Simulation summary

When an As-on-Ge substitution in L12 Ni₃Ge (doped with 25% arsenic) is calculated with BEEF-vdW (remark: doubtful: the average over energy may be far from the value at the Fermi level itself, and can even change the other way), the electronic density of states near the Fermi level (within about 0.4 eV) is 0.676 states/eV per atom.

We ran GGA-PBEsol on monoclinic Mg₁₅Rh₃Cu₂Hg in C2/m and found that its density ρ is 4.138 g/cm^3, its mean nearest-neighbour (NN) spacing is 2.736 Å, its lattice constant a is 14.45 Å, its unit cell dimension b is 6.421 Å, its c-axis lattice parameter is 9.140 Å and its conventional unit-cell parameter β is 108.7 °.

We ran r2SCAN meta-GGA on tetragonal Nb₂Ru₄LiIn in P4/mmm and found that its electronic density of states near the Fermi level (within about 0.4 eV) is 0.730 states/eV per atom and its mixing energy relative to NbRu₂Li and NbRu₂In in the Fm3̄m structure is 34.19 meV atom⁻¹.

When the (110) surface of Cs2KRhCl6 in Fm-3m (14.9 Å film) is calculated with DFT-LDA, the ionization potential (IP) is 5.5 eV.

When a Ge-on-Ga substitution in tetragonal AgCd₂GaTe₄ in I4̄2m (1 in every 4 substituted) is calculated with r2SCAN meta-GGA, the substitutional energy is 1.5 eV.

We ran HSE06 hybrid DFT on a Cd-on-Pd substitution (13-fold site) in triclinic Pd₈SnAs₂ in P1̄ (1 in every 24 substituted) and found that its electronic density of states near the Fermi level (within about 0.4 eV) is 0.264 states/eV per atom.

We ran HISS on a N-on-O substitution in anti-CdI2-type dititanium oxide (doped with 25% nitrogen) and found that its electronic density of states near the Fermi level (within about 0.4 eV) is 0.213 states/eV per atom.

When the (11-20) surface of Ca3Zn2Ga in P-3m1 (7.7 Å film) is calculated with GGA-PBEsol, the electronic density of states near the Fermi level (within about 0.2 eV) is 0.798 states/eV per atom.

We ran rigid-ion Morse (force field) on monoclinic SrCaMg₄O₆ in C2 and found that its frequency of the highest optical mode at Γ in the computed cell is 640.2 1/cm and its mixing energy relative to SrCa₅O₆ and SrMg₅O₆ in the C2/m structure is 31.75 meV atom⁻¹.

When the neutral Si vacancy in tetragonal Mn₂FeSi in I4/mmm (32-site supercell, all Δμ = 0 relative to the elemental phases) is calculated with PET-OMat-S (machine-learned potential), the formation enthalpy is 3.9 eV.

When a Zn-on-Hg substitution in tetragonal MgCdHg₂Te₄ in I4̄2m (1 in every 8 substituted) is calculated with DFT-LDA (remark: doubtful: it includes the strain energy of another functional's geometry), the substitutional energy is -0.3 eV.

We ran GGA-PBEsol on K2Sb2STeSe2 in P1 and found that its mixing energy relative to K₂Sb₂SSe₃ and K₂Sb₂STe₃ in the P1 structure is -1.128 meV atom⁻¹.

We ran GGA-PBEsol on a slab model of the (001) surface of ordered LaP₀.₈As₀.₂ (parent-cubic {110} orientation, thickness of about 11 Å, with replacement of the outermost lanthanum by cerium) and found that its work function Φ is 3.4 eV.

We ran mBEEF on monoclinic Sc₄FeBi (001) in C2/c (5.2-Å-thick slab) and found that its electronic density of states near the Fermi level (within about 0.2 eV) is 0.748 states/eV per atom.

When monoclinic Sc₅Co₂ (001) in C2/c (9.5-Å-thick slab) is calculated with GGA-PBEsol, the work function Φ is 3.4 eV.

When monoclinic Ga₄AlIn₅P₄Sb₆ in Cm is calculated with GGA-PBEsol, the enthalpy of formation is -0.1 eV/atom.

We ran r2SCAN+rVV10 on TiMoS2Te2 in P-6m2 and found that its lattice constant a is 3.381 Å and its c-axis lattice parameter is 13.39 Å.

We ran GGA-PBEsol on tetragonal CaAu₄Cd₂ (100) in I4/mmm (10.6-Å-thick slab) and found that its surface energy per unit area is 1.1 J/m^2.

We ran MACE-MPA-0 (machine-learned potential) on orthorhombic Pb₅SSe₂Te₂ in Imm2 and found that its atomic volume is 32 Å^3/atom.

When trigonal InAl₃N₂P₂ (112̄0) in P3m1 (3.5-Å-thick slab) is calculated with HSEsol, the calculated lowest direct bandgap is 2.590 eV.

When a neutral Te-on-Zn antisite (next to 3 Se and 1 Te) in Zn2SeTe in R3m (28-atom cell, from the pure elements) is calculated with DFT-LDA (remark: doubtful: it includes the strain energy of another functional's geometry), the formation enthalpy is 2.4 eV.

When a Mn-on-Sc substitution in rhombohedral Sc₆MoO₁₂ in R3̄ (1 in every 18 substituted) is calculated with r2SCAN+rVV10, the total magnetic moment per cell is 4 μB and the highest spin moment of any atom is 3.389 μB.

When orthorhombic VAu₂ in Cmcm is calculated with GGA-PBEsol, the calculated bandgap is 0.0 eV.

We ran HSE06 hybrid DFT on orthorhombic CsHg₂GaSe₄ (010) in I222 (12.4-Å-thick slab) and found that its CBM depth below vacuum is 3.6 eV.

We ran GGA-PBEsol on orthorhombic BaZn₂O₃ in Immm and found that its atomic volume is 13 Å^3/atom.

When NiAs-type AlP in P63/mmc is calculated with WC (remark: doubtful), the electronic density of states near the Fermi level (within about 0.4 eV) is 0.201 states/eV per atom.

We ran r2SCAN+D3(BJ) on Cs2MoOF5 in I4mm (remark: doubtful: it includes the strain energy of another functional's geometry) and found that its enthalpy of formation is -2.9 eV/atom.

When CuAl2-type diiron boride is calculated with DFT-LDA, the electronic density of states near the Fermi level (within about 0.4 eV) is 0.990 states/eV per atom, the degree of spin polarisation around E_F is -4.93 % and the highest spin moment of any atom is 1.658 μB. When it is measured, the ordered moment is 1.9 μB (tetragonal CuAl2-type, for Fe).

We ran DFT-LDA on the neutral Te vacancy in monoclinic Pb₃Se₂Te in P2/m (24-site supercell, all Δμ = 0 relative to the elemental phases) (remark: doubtful: it includes the strain energy of another functional's geometry) and found that its formation enthalpy is 2.2 eV.

When the neutral B interstitial in rhombohedral La₂Rh₃Ge in R3̄m (simulation box of 24 atoms) is calculated with r2SCAN meta-GGA, the electronic density of states near the Fermi level (within about 0.4 eV) is 0.510 states/eV per atom.

We ran BEEF-vdW on the neutral Pd vacancy in orthorhombic ScPdCu in Cmcm (36-site supercell, all Δμ = 0 relative to the elemental phases) (remark: doubtful: it includes the strain energy of another functional's geometry) and found that its formation enthalpy is 2.0 eV.

We ran PBEsol+U on a Ni-on-Cu substitution (site 2 of 2) in kesterite-type copper zinc germanium sulfide (doped with 25% nickel) and found that its total magnetic moment per cell is 1 μB and its highest spin moment of any atom is 0.946 μB.